{"compound": "tetragonal TaRu", "method": "MACE-MPA-0 (machine-learned potential)", "average volume per atom [Å^3/atom]": 16.0, "experimental value": "volume 15.96 Å³/atom (diffraction)"}
{"compound": "Mo5Ru3Ni2", "space_group": "Cm", "system": "under 10 GPa", "method": "PET-OMat-S (machine-learned potential)", "average volume per atom [Å^3/atom]": 13.7}